Measurements on BaMgF4 (Cmc21) find a shear modulus of 33.18 GPa (orthorhombic, 293 K, Hill average of single-crystal constants, ultrasonic pulse) and a Poisson's ratio of 0.269 (orthorhombic, 293 K, Hill average of measured single-crystal constants, ultrasonic pulse). r²SCAN+D4 gives BaMgF4 (Cmc21) a shear modulus of a randomly oriented polycrystal of 34.6 GPa, an E_iso of 87.4 GPa, an isotropic Poisson's ratio of 0.262, an elastic constant C11 of 144 GPa, an elastic constant C12 of 34.8 GPa and an elastic constant C13 of 67.2 GPa.
r²SCAN0 gives Yb2Ti2O7 (Fd-3m) a shear modulus of a randomly oriented polycrystal of 122 GPa, an E_iso of 310 GPa, an isotropic Poisson's ratio of 0.269, an elastic constant C11 of 404 GPa, an elastic constant C12 of 134 GPa and an elastic constant C13 of 134 GPa.
Experimentally, CuGaTe2 (I-42d) has a Young's modulus of 60.4 GPa (chalcopyrite, ultrasound). revTPSS gives chalcopyrite CuGaTe2 (I-42d) a shear modulus of a randomly oriented polycrystal of 25.3 GPa, an E_iso of 65.5 GPa, an isotropic Poisson's ratio of 0.295, an elastic constant C11 of 75.0 GPa, an elastic constant C12 of 42.7 GPa and an elastic constant C13 of 42.3 GPa.
In the lab, Tl (P63/mmc) shows a shear modulus of 2.71 GPa, a Young's modulus of 8.1 GPa (hexagonal), a Poisson's ratio of 0.45 (α-Tl, hcp), a C11 of 40.8 GPa (single crystal, 300 K, ultrasonic pulse-echo), a C12 of 35.4 GPa (single crystal, 300 K) and a C13 of 29 GPa (single crystal, 300 K). vdW-DF-cx gives Tl (P63/mmc) a shear modulus of a randomly oriented polycrystal of 7.12 GPa, an E_iso of 20.0 GPa, an isotropic Poisson's ratio of 0.408, an elastic constant C11 of 42.5 GPa, an elastic constant C12 of 34.5 GPa and an elastic constant C13 of 28.1 GPa.
revPBE predicts that spinel MnFe2O4 (Fd-3m) has a shear modulus of a randomly oriented polycrystal of 51.2 GPa, an E_iso of 137 GPa, an isotropic Poisson's ratio of 0.339, an elastic constant C11 of 187 GPa, an elastic constant C12 of 119 GPa and an elastic constant C13 of 119 GPa.
Experiment gives KNbO3 (Pm-3m) a C11 of 255 GPa (cubic, high-temperature cubic phase) and a C12 of 80 GPa (cubic perovskite). revPBE+D3 predicts that cubic KNbO3 has a shear modulus of a randomly oriented polycrystal of 117 GPa, an E_iso of 289 GPa, an isotropic Poisson's ratio of 0.230, an elastic constant C11 of 396 GPa, an elastic constant C12 of 69.6 GPa and an elastic constant C13 of 69.6 GPa.
Measurements on Be (P63/mmc) find a shear modulus of 145 GPa (hcp, polycrystal, 298 K, hot extruded from powder, textured, torsion test), a Young's modulus of 303 GPa (fiber), a Poisson's ratio of 0.05 (293 K), a C11 of 289 GPa, a C12 of 26.7 GPa (single crystal, 298 K, adiabatic) and a C13 of 14 GPa (hcp, single crystal). HSE06+D3 predicts that Be (P63/mmc) has a shear modulus of a randomly oriented polycrystal of 184 GPa, an E_iso of 380 GPa, an isotropic Poisson's ratio of 0.0344, an elastic constant C11 of 351 GPa, an elastic constant C12 of 32.7 GPa and an elastic constant C13 of 3.8 GPa.
Experiment gives BAs (F-43m) a shear modulus of 128 GPa (cubic), a Young's modulus of 388 GPa (cubic, single crystal), a Poisson's ratio of 0.22 (cubic), a C11 of 285 GPa (cubic, single crystal, 298 K) and a C12 of 76 GPa (single crystal, 295 K, picosecond interferometry). vdW-DF-cx gives zinc blende BAs a shear modulus of a randomly oriented polycrystal of 126 GPa, an E_iso of 290 GPa, an isotropic Poisson's ratio of 0.145, an elastic constant C11 of 271 GPa, an elastic constant C12 of 68.8 GPa and an elastic constant C13 of 68.8 GPa.
Experiment gives ReB2 (P63/mmc) a shear modulus of 276 GPa (polycrystal, 300 K, resonant ultrasound spectroscopy), a Young's modulus of 661 GPa (hexagonal ReB2 type, 295 K, resonant ultrasound spectroscopy), a Poisson's ratio of 0.163 (polycrystal, 300 K, resonant ultrasound spectroscopy), a C11 of 674 GPa (hexagonal ReB2 type, 295 K, resonant ultrasound spectroscopy), a C12 of 192 GPa (hexagonal ReB2 type, 295 K, resonant ultrasound spectroscopy) and a C13 of 185 GPa (295 K, resonant ultrasound spectroscopy). BLYP gives hexagonal ReB2 a shear modulus of a randomly oriented polycrystal of 249 GPa, an E_iso of 588 GPa, an isotropic Poisson's ratio of 0.183, an elastic constant C11 of 591 GPa, an elastic constant C12 of 130 GPa and an elastic constant C13 of 114 GPa.
BLYP gives topaz-OH (Al2SiO4(OH)2) (Pnma) a shear modulus of a randomly oriented polycrystal of 94.6 GPa, an E_iso of 232 GPa, an isotropic Poisson's ratio of 0.224, an elastic constant C11 of 312 GPa, an elastic constant C12 of 73.7 GPa and an elastic constant C13 of 106 GPa.
optB86b-vdW predicts that CsCl-type NH4Cl (P-43m) has a shear modulus of a randomly oriented polycrystal of 15.3 GPa, an E_iso of 38.7 GPa, an isotropic Poisson's ratio of 0.262, an elastic constant C11 of 47.8 GPa, an elastic constant C12 of 16.8 GPa and an elastic constant C13 of 16.8 GPa.
GGA-PBEsol gives BaV2O6·H2O (P212121) a shear modulus of a randomly oriented polycrystal of 17.2 GPa, an E_iso of 44.1 GPa, an isotropic Poisson's ratio of 0.282, an elastic constant C11 of 61.6 GPa, an elastic constant C12 of 28.7 GPa and an elastic constant C13 of 23.1 GPa.
Measurements on FeAl2O4 (Fd-3m) find a shear modulus of 83.95 GPa (spinel, 298 K, Hill average from single-crystal constants, ultrasonic pulse), a Poisson's ratio of 0.324 (spinel, 298 K, Hill average from single-crystal constants, ultrasonic pulse), a C11 of 266 GPa (single crystal, MHz ultrasonics) and a C12 of 182.5 GPa (single crystal, MHz ultrasonics). vdW-DF-cx gives hercynite (FeAl2O4) a shear modulus of a randomly oriented polycrystal of 69.8 GPa, an E_iso of 187 GPa, an isotropic Poisson's ratio of 0.340, an elastic constant C11 of 246 GPa, an elastic constant C12 of 170 GPa and an elastic constant C13 of 170 GPa.
Experimentally, Mn3Sn (P63/mmc) has a C13 of 18.1 GPa (hexagonal kagome, antiferromagnetic, single crystal, 300 K, resonant ultrasound spectroscopy). vdW-DF-cx gives Mn3Sn (P63/mmc) a shear modulus of a randomly oriented polycrystal of 57.9 GPa, an E_iso of 151 GPa, an isotropic Poisson's ratio of 0.307, an elastic constant C11 of 239 GPa, an elastic constant C12 of 96.5 GPa and an elastic constant C13 of 63.3 GPa.
BEEF-vdW predicts that Cr2GaC (P63/mmc) has a shear modulus of a randomly oriented polycrystal of 111 GPa, an E_iso of 269 GPa, an isotropic Poisson's ratio of 0.210, an elastic constant C11 of 293 GPa, an elastic constant C12 of 67.8 GPa and an elastic constant C13 of 93.9 GPa.
r²SCAN+D4 predicts that K2Zn(CN)4 (Fd-3m) has a shear modulus of a randomly oriented polycrystal of 4.15 GPa, an E_iso of 11.7 GPa, an isotropic Poisson's ratio of 0.404, an elastic constant C11 of 28.0 GPa, an elastic constant C12 of 16.5 GPa and an elastic constant C13 of 16.5 GPa.